Q: What does r2SCAN with HSE06 band edges give for N on O's site in GeAt4O12 in P-1 (site 2i at 0.19 0.04 0.19, in equilibrium with the phases into which the crystal would decompose) (remark: further charges may be stable)?
A: The formation energy for EF in the middle of the band gap is 4.41 eV.

Q: What does r2SCAN+rVV10 with HSE06 band edges give for a lithium substitutional on cadmium (Li_{Cd}) in Cd3Se2S in No. 9 (Wyckoff site 4a, x = 0, y = 0.08, z = 0)?
A: The trap level Et − Ev (0/-1) is 0.08 eV and the trap depth Ec − Et (0/-1) is 1.61 eV.

Q: What does r2SCAN with HSE06 band edges give for a bismuth-site vacancy (V_{Bi}) in Aurivillius-phase SrBi2Ta2O9 in No. 36 (defect formation energy minimized over growth conditions) (remark: further charges may be stable)?
A: The charge-state +2 formation energy (EF at the VB maximum) is 1.82 eV, the charge-state +1 formation energy (EF at the VB maximum) is 2.94 eV, the charge-state 0 formation energy (EF at the VB maximum) is 4.62 eV, the charge-state -1 formation energy (EF at the VB maximum) is 6.43 eV and the charge-state -3 formation energy (EF at the VB maximum) is 8.52 eV.

Q: What does DFT-HSE06 give for a sulfur-site vacancy (V_{S}) in InS in No. 58?
A: The trap level Et − Ev (+2/0) is 1.23 eV, the trap depth Ec − Et (+2/0) is 0.97 eV, the trap level Et − Ev (0/-1) is 1.77 eV, the trap depth Ec − Et (0/-1) is 0.43 eV, the trap level Et − Ev (-1/-2) is 1.96 eV and the trap depth Ec − Et (-1/-2) is 0.24 eV.

Task: estimate the r2SCAN+rVV10 with HSE06 band edges result for an interstitial hydrogen atom (H_{i}) in Sn3TeSe8 in No. 166 (defect formation energy minimized over growth conditions).
Answer: charge-state +1 formation energy (EF at the VB maximum) 0.80 eV and charge-state 0 formation energy (EF at the VB maximum) 1.10 eV

Q: What does DFT-r2SCAN give for SrZn2P2 (0001) in No. 164 (outermost layer Zn, subsurface P, from the bulk band edges)?
A: The IP is 4.65 eV.
In experiments on SrZn2P2 (P-3m1), the ionisation energy is 5 eV (powder, photoelectron yield spectroscopy).

Task: estimate the r2SCAN+rVV10 with HSE06 band edges result for a selenium-site vacancy (V_{Se}) in Sb2Se3 in No. 12 (Wyck. 4i, x/a = 0.12, y/b = 0, z/c = 0.96) (remark: further charges may be stable).
Answer: zero-phonon line for electron capture in charge state +1 0.50 eV, reorganisation energy λ for electron capture by a centre of charge +1 0.29 eV, avg. phonon energy (e⁻ capture at q = +1) 13 meV, lower bound on the Huang–Rhys factor S for electron capture in charge state +1 22.2 and classical electron capture barrier for charge state +1 0.04 eV

Task: estimate the DFT-r2SCAN result for a random solid solution of Rh0.5Ir0.5Ge in No. 62.
Answer: heat of mixing -6.3 meV/atom, interaction parameter Ω -0.050 eV per shared site, theoretical density 11.9 g cm⁻³ and relative volume deviation from Vegard's law -0.1 %

Q: What does r2SCAN+rVV10 with HSE06 band edges give for an iodine substitutional on selenium (I_{Se}) in GaSe2 in No. 1 (Wyckoff site 1a, x = 0.4, y = 0.49, z = 0.43)?
A: The unpaired-electron count n_unp at a net charge of +1 is 0.00, the unpaired-electron count n_unp at a net charge of 0 is 1 and the unpaired-electron count n_unp at a net charge of -1 is 0.00.

Q: What does r2SCAN+rVV10 give for PtIrSe4 in No. 10?
A: The exfoliation energy per unit area is 44.4 meV/Å^2, the exfoliation energy is 177 meV/atom, the monolayer DOS at EF is 0.69 per eV per atom and the monolayer work function is 5.72 eV.

Q: What does DFT-HSE06 give for Ba3Cu2O5 (001) in No. 71 (outermost layer BaO, subsurface CuO, from the bulk band edges)?
A: The IP is 3.26 eV.

Task: estimate the DFT-r2SCAN result for the (110) surface of La4ZnIn3 in P4/mmm (ending in La4ZnIn3 over La4ZnIn3).
Answer: tensile surface stress τ averaged over in-plane directions 1.8 N/m